DFT results

In5GaTe3Se3, sheet / DFT (PBEsol) / E_vac − E_CBM 4.07 eV
In3GaSe4 [P3m1], Sn substituting for Ga, 1 in 4 / PBEsol+D3(BJ)+U (remark: doubtful: the moment doesn't fit the electron count, so bands are partly filled on this k-mesh) / calculated energy separation between the highest filled and lowest empty states 0.000 eV
TaCrO4(110) surface [I4_1md, #109], t_film = 4.6 Å / r2SCAN+rVV10 / calculated E_gap 1.80 eV; vs experimental value: bulk TaCrO4 (alloy, P42/mnm): band gap 2.82 eV (UV-vis diffuse reflectance)
Al2PAs [R3m] / DFT (PBE) / atomic volume 22.2 Å³/atom